First-principles data

Within r²SCAN, GaIn$_4$Ba$_5$ [#123] is found to have an electrons per atom (filled shells, Ga 4s) of 1.7, a band centre from the Fermi level (filled shells, Ga 4s) of -5.61 eV, an electrons per atom (filled shells, Ga 4p) of 2.6 and a band centre from the Fermi level (filled shells, Ga 4p) of -1.15 eV.
Within r²SCAN, TiNp$_2$Tl$_3$S$_6$ [#12] is found to have a net magnetic moment of 0.75 μB per atom.
Within r2SCAN+U, CrBi$_{12}$O$_{20}$ [#197] is found to have a formation energy of -1.45 eV per atom.
Within r²SCAN, BiMg$_5$ [#155] is found to have a nearest neighbours (Mg–Mg) of 3.20 Å and a nearest neighbours (Mg–Bi) of 3.22 Å.
Ca4MgIn [C2/m] was studied in r²SCAN, where its field gradient Vzz (Mg) equals -0.53 ×10²¹ V/m², its field gradient's asymmetry (Mg) equals 1, its quadrupole coupling size (Mg) equals 2.57 MHz, its highest NQR line (Mg) equals 0.679 MHz, its field gradient Vzz (In) equals 5.01 ×10²¹ V/m² and its field gradient's asymmetry (In) equals 0.64.
Within r2SCAN+rVV10, InAgBa$_2$Te$_5$ [#36] is found to have a nearest neighbours (Ag–Te) of 2.76 Å, a nearest neighbours (In–Te) of 2.77 Å and a nearest neighbours (Ba–Te) of 3.45 Å.
Within r²SCAN, GdP7 [P21/c] is found to have a field gradient Vzz (Gd) of 8.01 ×10²¹ V/m², a field gradient's asymmetry (Gd) of 0.85, a quadrupole coupling size (Gd) of 246 MHz and a highest NQR line (Gd) of 137 MHz.
CuLaSrSi$_3$ [#69] was studied in r²SCAN, where its resistivity times mean free path along worst axis equals 47.1 ×10⁻¹⁶ Ω m².
Within r2SCAN+rVV10, TcRb$_2$Cl$_4$F$_2$ [#12] is found to have an electrons per atom (filled shells, Rb 4p) of 6.0, a band centre from the valence band top (filled shells, Rb 4p) of -9.21 eV, an electrons per atom (filled shells, Tc 4d) of 4.9, a band centre from the valence band top (filled shells, Tc 4d) of -3.01 eV, an electrons per atom (filled shells, Cl 3p) of 5.5 and a band centre from the valence band top (filled shells, Cl 3p) of -2.26 eV.
Within r2SCAN+rVV10, C$_{10}$H$_4$N$_2$S$_2$ [#2] is found to have an energy above hull of 333 meV/atom, a cohesive energy of 5.47 eV/atom and a density of 1.64 g/cm³.
Within r²SCAN, Cr$_4$CuGeS$_8$ [#216] is found to have a colour CIELAB (L*) of 67, a colour CIELAB (a*) of -7, a colour CIELAB (b*) of 3 and a colour CIELAB (C*) of 8.
The 237Np Mössbauer spectrum of Ag2NiNpO6 [R-3] was studied in r²SCAN, where its isomer shift against NpAl2 (Np) equals -76 mm/s.
Within r²SCAN, CuNa$_2$Se$_2$ [#36] is found to have a plasma frequency of 2.11 eV, a rms Fermi velocity of 2.25 ×10⁵ m/s, a resistivity times mean free path of 26.4 ×10⁻¹⁶ Ω m², a lowest plasma frequency of 1.19 eV, a highest plasma frequency of 2.95 eV and a resistivity times mean free path along best axis of 14.1 ×10⁻¹⁶ Ω m².
Within r²SCAN, CaCs$_2$F$_4$ [#139] is found to have a r2SCAN gap without the coupling of 7.04 eV.
Within r²SCAN, EuOHCl [#186] is found to have a bulk modulus of 41 GPa.
Measurements on Na4Li5B3O9 (C2/c) find a volume of 10.00 Å³/atom (diffraction). Na$_4$Li$_5$B$_3$O$_9$ [#15] was studied in r²SCAN, where its volume equals 10.0 Å³ per atom.
Within r2SCAN+rVV10, RuTa3Se8 [Imm2] is found to have a computed band gap of 0.00 eV.
Within r2SCAN+U, SrMnS$_2$O$_8$ [#148] is found to have a bulk over shear modulus of 1.86, a longitudinal sound speed of 5.38 km/s, a transverse sound speed of 3.01 km/s, a mean sound speed of 3.35 km/s, a Debye temperature of 434 K and a minimum lattice thermal conductivity of 1.2 W/(m K).
AlAg$_2$AsS$_4$ [#1] was studied in r²SCAN, where its distance to the next valence band equals 0.26 eV.
Within r²SCAN, CuRhMg$_4$ [#97] is found to have a shear modulus of 36.2 GPa, a Young's modulus of 92.2 GPa, a Poisson ratio of 0.27, a density of 4.07 g/cm³, a hydrostatic bulk modulus of 68.2 GPa and a universal anisotropy index of 0.63.
Ni$_3$Nb$_2$Ge [#194] was studied in r²SCAN, where its log moment slope with log volume equals 0.95 and its hydrostatic bulk modulus equals 213 GPa.
TlOF [Pnma] was studied in r²SCAN, where its volume equals 13.4 Å³ per atom.
SrCa3Ti4O12 [Pm] was studied in r2SCAN shifted to the HSE06 gap, where its onset of direct absorption at 1 per μm equals 3.99 eV, its computed onset above band gap equals 0.13 eV, its onset of direct absorption at 10 per μm equals 4.26 eV, its direct absorption at 589 nm equals 0.00 per μm and its efficiency of an ideal solar cell 0.5 μm thick by direct absorption equals 0.0 %.
Ga$_2$KCsBr$_8$ [#148] was studied in r2SCAN+rVV10 shifted to the HSE06 gap, where its refractive index at 589 nm (across c) equals 1.80 and its refractive index at 589 nm (along c) equals 1.79.